Nb-Ir compound NbIr in Pmma / rVV10 / volume per atom: 17 Å^3/atom; vs experiment: NbIr (P4/mmm): volume = 15.66 Å³/atom (diffraction)
W-Ir-Al compound WIr$_5$Al$_4$ in P4/mmm / DFT-PBEsol / min. optical phonon freq. at Γ (imag. as negative): 60.63 cm⁻¹
TiSn2VSe3S5 in Pm / r2SCAN+D3(BJ) / formation energy from the elements: -0.8 eV atom⁻¹
MgAu5Ag2 in I4/mmm / MS-B86bl / electronic density of states near the Fermi level (within about 0.2 eV): 0.288 states/eV per atom
cerium iridium aluminum silicide (CeIrAl$_4$Si$_2$) in P4/mmm / DFT (LDA) / spin polarization near the Fermi level: 14.72 % / maximum local spin moment: 0.096 Bohr magnetons; vs experiment: ordered moment = 1.41 μB (for Ce, at 3.2 K, by neutron diffraction, on a powder)
ordered Mg$_{1.5}$Zn$_{0.5}$Hf$_2$Co$_3$ in Pm / PET-OMat-S (machine-learned potential) / formation energy from the elements: -0.1 eV atom⁻¹
Y-Fe compound YFe$_2$ in Fd$\bar{3}$m / vdW-DF2 (remark: doubtful) / volume per atom: 17 Å^3/atom
strontium iron bismuth oxide (SrFeBi$_2$O$_6$) in R3, ↑↑↓ / sX-LDA / maximum local spin moment: 4.536 Bohr magnetons
ordered NaTlAs$_{0.75}$P$_{0.25}$ in P1 / PET-OMAD-S (machine-learned potential) / formation energy from the elements: -0.1 eV atom⁻¹
beryllium mercury sulfide (Be$_3$HgS$_4$) in P$\bar{4}$3m / DD-r2SCANH / theoretical VBM–CBM gap: 3.7 eV
ZrB (zirconium monoboride) in Pnma / PET-MAD-S 1.6 (machine-learned potential) / B$_0$: 145 GPa
ordered Hf$_{0.5}$Zr$_{0.25}$Ti$_{0.25}$O$_2$ in C2/m / MS2 / directional harmonic mean hole mass ⟨1/m$_h$*⟩⁻¹: 2.136 m_e
palladium nickel silicide (PdNi$_2$Si$_2$) in I4/mmm / DFT-PBEsol / formation energy from the elements: -0.4 eV atom⁻¹
ZrNbMo2Cr4C4 in I4mm, at 7.5 GPa / DFT-HSE06 / electronic density of states near the Fermi level (within about 0.4 eV): 0.447 states/eV per atom
ZnCd3Te4 in Pm-3m / WC / theoretical VBM–CBM gap: 0.0 eV
Cu$_3$AsS$_4$ in P$\bar{4}$3m, (111)-plane biaxial strain: +2% / DFT-r2SCAN / electronic density of states near the Fermi level (within about 0.2 eV): 0.321 states/eV per atom / ΔE vs. the undeformed cell: 6.132 meV atom⁻¹ / mean in-plane stress σ$_∥$ (positive = tensile): 2.748 GPa
Ti-Co-Al compound Ti$_3$Co$_4$Al in P4/mmm / SCAN (remark: doubtful: it includes the strain energy of another functional's geometry) / formation energy from the elements: -0.6 eV atom⁻¹
Sc3Ga2Al2N7 in R3m / r2SCAN+D3(BJ)-ATM / electron effective mass m*: 0.45 m_e
In$_3$Al$_2$N$_4$Sb in R3m, at 3 GPa / DFT-PBEsol / electronic density of states near the Fermi level (within about 0.2 eV): 0.201 states/eV per atom
Sc4PtNi2In in R-3m / MACE-MPA-0 (machine-learned potential) / formation energy from the elements: -0.6 eV atom⁻¹
D022 NbNi$_3$ / SevenNet-l3i5 (machine-learned potential) / volume per atom: 12 Å^3/atom; vs experiment: volume = 12.14 Å³/atom (diffraction)
Zr$_2$TiSe$_3$Te$_3$ in P3m1 / MGGAC / theoretical VBM–CBM gap: 0.0 eV
Cr3IrN in Pm-3m / PET-OMat-S (machine-learned potential) / VRH shear modulus G: 131.2 GPa / aggregate Young's modulus Y (VRH): 330.4 GPa / elastic modulus C$_{11}$: 452.2 GPa / elastic modulus C$_{12}$: 116.2 GPa / elastic modulus C$_{44}$: 111.2 GPa / Voigt-Reuss-Hill Poisson ratio ν$_{VRH}$: 0.259
Ta2Ir5RuGe4 in I4/mmm, on the lattice of Ta2Ir5RuSi4 / DFT-HSE06 / theoretical VBM–CBM gap: 0.0 eV